{"compound": "InGaN2", "space_group": "P3m1", "system": "+2.4% uniaxial strain along [0001]", "method": "AM05", "calculated minimum direct band gap [eV]": 0.179, "experiment": "In0.5Ga0.5N (alloy, wurtzite, P63mc): band gap 1.75 eV (film, 295 K, optical absorption)"}